| Compound | Space group | Case | Theory | Remark | Result | observed |
|---|---|---|---|---|---|---|
| cinnabar-type HgSe | - | at 0.5 GPa | r2SCAN+D3(BJ) | - | cell length a 4.284 Å; lattice constant c 9.782 Å; ρ<sub>calc</sub> 8.956 g/cc; ⟨d<sub>NN</sub>⟩ 2.531 Å; minimum first-shell coordination distance d<sub>min</sub> of Hg 2.531 Å; longest Hg bond length in the first coordination shell 2.531 Å | HgSe (F-43m) at ambient pressure: density = 8.25 g/cm³ (300 K) |
| FrKNaSb | P-3m1 | - | r2SCAN+D3(BJ)+SOC | - | mean atomic volume 42 Å³/atom | - |
| ordered Si<sub>0.5</sub>Sn<sub>0.5</sub> | No. 156 | - | B3LYP | doubtful: the k-mesh, or the interpolation on it, may be too coarse | calculated minimum direct band gap 1.431 eV | - |
| BiVAs2 | R3m | - | rev-vdW-DF2 | - | near-Fermi-level density of states (DOS, window half-width ≈ 0.2 eV) 0.988 states/eV per atom; ⟨v<sub>F</sub>⟩ 3.363 10⁵ m/s | - |
| Ru<sub>2</sub>CoNiSi<sub>4</sub> (ruthenium cobalt nickel silicide) | No. 65 | - | SevenNet-0 (machine-learned potential) | - | enthalpy of formation -0.5 eV per atom | - |
| TiRu<sub>6</sub>Ge<sub>6</sub> (titanium ruthenium germanide) | No. 191 | on the lattice of TiCo6Ge6 | HISS | - | near-Fermi-level density of states (DOS, window half-width ≈ 0.4 eV) 0.292 states/eV per atom; spin polarization near the Fermi level -12.90 %; largest single-site spin moment (m<sub>max</sub>) 0.732 μB | - |
| InLu<sub>5</sub>N<sub>6</sub> (indium lutetium nitride) | No. 12 | - | PBEsol | - | polycrystalline transverse sound velocity 3.387 km s⁻¹; elastic Debye temperature θ<sub>D</sub> 474.1 K | - |
| DyTi2InGa3 | Fmm2 | +5.4% shear strain between [001] and [010] | PBEsol | doubtful: the cells may be in different spin or electronic states, so their differences needn't come from the stated change | strain-induced change in total energy 4.681 meV atom⁻¹ | - |
| IrPd<sub>2</sub> intermetallic | No. 139 | at 12 GPa | HSE06 | - | near-Fermi-level density of states (DOS, window half-width ≈ 0.2 eV) 1.054 states/eV per atom; ⟨v<sub>F</sub>⟩ 5.318 10⁵ m/s | - |
| In<sub>2</sub>B<sub>3</sub>N<sub>4</sub>As | No. 44 | +4.5% biaxial strain in the (001) plane | r2SCAN+D3(BJ) | - | longest In bond length in the first coordination shell 2.224 Å; out-of-plane strain normal to (001) -2.484 % | - |
| C<sub>4</sub>H<sub>12</sub>Br<sub>4</sub>CuN<sub>2</sub> | No. 15 | at 3 GPa | MS0 | - | net spin moment 0.0 μ_B/atom | - |
| Ti<sub>3</sub>Ru<sub>2</sub>Fe intermetallic | No. 123 | - | rev-vdW-DF2 | doubtful: it includes the strain energy of another functional's geometry | enthalpy of formation -0.7 eV per atom | - |
| full-Heusler GaCo<sub>2</sub>Zr | - | +2% biaxial strain in the (001) plane, other dimensions held | PET-OMat-S (machine-learned potential) | - | strain-induced change in total energy 11.46 meV atom⁻¹; mean in-plane normal stress in the tension-positive convention 6.251 GPa | - |
| Li<sub>2</sub>MnBr<sub>5</sub> (lithium manganese bromide) | No. 8 | - | PBEsol | - | enthalpy of formation -1.2 eV per atom | - |
| AlIn<sub>2</sub>Se<sub>3</sub> (aluminum indium selenide) | No. 1 | - | MVS | - | calculated minimum direct band gap 2.131 eV | - |
| B8 MgTe | - | +1% uniaxial strain along [1-100], other dimensions held | LDA | - | reciprocal of the direction-averaged inverse hole effective mass 0.272 mₑ; strain-induced change in total energy 0.662 meV atom⁻¹; stress along the uniaxial loading direction (positive for tension) 0.825 GPa | - |
| Bi<sub>3</sub>Ga<sub>2</sub>AlCd<sub>3</sub>Te<sub>3</sub> | No. 8 | Cm order with 67% unlike pairs | PET-MAD-S 1.6 (machine-learned potential) | - | mean atomic volume 34 Å³/atom | - |
| MoPdPt intermetallic | No. 65 | - | PET-OMat-S (machine-learned potential) | - | enthalpy of formation -0.2 eV per atom | - |
| H<sub>4</sub>MnP<sub>3</sub>NS<sub>6</sub> | No. 146 | - | PET-OMat-S (machine-learned potential) | - | C<sub>44</sub> 4.99 GPa; Poisson's ratio (Voigt–Reuss–Hill average) 0.259; aggregate compressional wave velocity V<sub>P</sub> 3.872 km s⁻¹; polycrystalline transverse sound velocity 2.207 km s⁻¹; elastic Debye temperature θ<sub>D</sub> 278.7 K | - |
| RhBa<sub>3</sub>C<sub>3</sub>N<sub>3</sub> | No. 176 | +1.6% uniaxial strain along [11-20] | LDA | - | calculated bandgap energy 0.6 eV | - |
| Sn<sub>2</sub>HfS<sub>4</sub>Se<sub>2</sub> | No. 164 | - | HSE06+D3(BJ) | - | calculated minimum direct band gap 2.049 eV | - |
| Ni<sub>2</sub>Te (nickel telluride) | No. 63 | - | r2SCAN+rVV10 | - | near-Fermi-level density of states (DOS, window half-width ≈ 0.2 eV) 1.060 states/eV per atom | - |
| RhRu<sub>6</sub>Pt intermetallic | No. 187 | on the lattice of RhCo6Pt | TPSS | - | near-Fermi-level density of states (DOS, window half-width ≈ 0.2 eV) 0.782 states/eV per atom | - |
| Ba2LaNbO6 | C2/m | - | PBEsol | - | mean atomic volume 16 Å³/atom | volume = 16.10 Å³/atom (diffraction) |
| BaYFe4P4 | P4/mmm | at 3 GPa | PBEsol | - | bulk modulus B 136 GPa | - |
| CaNi<sub>2</sub>Pd<sub>2</sub>Pb<sub>6</sub> intermetallic | No. 38 | - | r2SCAN | - | mean atomic volume 23 Å³/atom | - |
| SnZrSe<sub>2</sub>S<sub>2</sub> | No. 81 | at 6 GPa | LDA | doubtful | reciprocal of the direction-averaged inverse hole effective mass 0.794 mₑ | - |
| Ga<sub>5</sub>N<sub>2</sub>P<sub>2</sub>Sb | No. 119 | - | r2SCAN | - | enthalpy of formation -0.2 eV per atom | - |
| MnCu<sub>3</sub>Te<sub>4</sub> (manganese copper telluride) | No. 215 | - | PBEsol | - | enthalpy of formation -0.1 eV per atom | - |
| Ta<sub>3</sub>ZnN (tantalum zinc nitride) | No. 63 | at 6 GPa | r2SCAN | - | near-Fermi-level density of states (DOS, window half-width ≈ 0.2 eV) 0.338 states/eV per atom | - |
| In<sub>3</sub>BiO<sub>7</sub> (indium bismuth oxide) | No. 63 | - | r2SCAN | - | ρ<sub>calc</sub> 7.829 g/cc; ⟨d<sub>NN</sub>⟩ 2.132 Å; cell length a 7.307 Å; b lattice parameter 10.38 Å; lattice constant c 7.447 Å; average distance from the In site to the atoms in its nearest-neighbour shell 2.313 Å | - |
| SiIn | No. 119 | - | r2SCAN | - | mean atomic volume 21 Å³/atom | - |